| Crystal | Space group | System | Theory | V/N [Å^3/atom] | experimental value |
|---|---|---|---|---|---|
| BaAs₃ (barium arsenide) | C2/m | - | r²SCAN | 28.1 | - |
| Tl₃TaS₄ (thallium tantalum sulfide) | P4̄3m | - | HSEsol | 34.7 | Tl3TaS4 (I-43m): volume 28.20 Å³/atom (diffraction) |
| Na₅Mg₁₂Al₁₂ intermetallic | I4̄3m | - | GGA-PBEsol | 20.6 | - |
| Sr2SeI2 | P-3m1 | - | r²SCAN+rVV10 | 38.6 | - |
| Rh₃CdB (rhodium cadmium boride) | Pm3̄m | - | r²SCAN | 13.9 | - |
| SrThTi₂O₆ (strontium thorium titanium oxide) | Pmc2₁ | - | r²SCAN+U | 12.6 | - |
| AuVO₄ (gold vanadium oxide) | C2/c | - | r²SCAN | 12.5 | - |
| EuYScZrO₆ | P2₁ | - | r²SCAN | 12.9 | - |
| SmAsTe | Pnma | - | r²SCAN+rVV10 | 26.1 | volume 25.89 Å³/atom (293 K, diffraction) |
| K₂SrSnI₆ (potassium strontium tin iodide) | P2₁/m | - | r²SCAN | 56.6 | - |
| Fe₃Ni intermetallic | P4/mmm | - | r²SCAN | 11.6 | - |
| YCo₃Cu₂ intermetallic | P6/mmm | - | r²SCAN | 14.1 | - |
| BaBe₂Ge₂O₇ | Pmn2₁ | - | r²SCAN | 11.8 | - |
| ZrVSb | I4/mmm | - | GGA-PBEsol | 19.0 | - |
| Sr₄Pt₃Ge₅ (strontium platinum germanide) | R3 | - | r²SCAN | 24.5 | - |
| stannite-type Cu₂CdGeTe₄ | - | - | r²SCAN | 28.6 | - |
| Rh₂Sb (rhodium antimonide) | Pnma | - | r²SCAN | 16.1 | volume 15.89 Å³/atom (diffraction) |
| SrCo₃Ga₂ intermetallic | P6/mmm | - | r²SCAN | 16.2 | - |
| ReCoOsB₂ (rhenium cobalt osmium boride) | Imm2 | - | r²SCAN | 9.8 | - |
| NaAuTe (sodium gold telluride) | Pmma | - | rev-vdW-DF2 | 29.7 | NaAuTe (P63/mmc): volume 25.54 Å³/atom (diffraction) |
| VCuGa intermetallic | Cmcm | no spin | r²SCAN | 13.0 | - |
| YScGe (yttrium scandium germanide) | P4/nmm | - | r²SCAN | 23.2 | - |
| ZnAlSbTe | Pmn2₁ | - | r²SCAN+rVV10 | 28.7 | - |
| LiVCl3 | R3c | - | r²SCAN | 19.5 | - |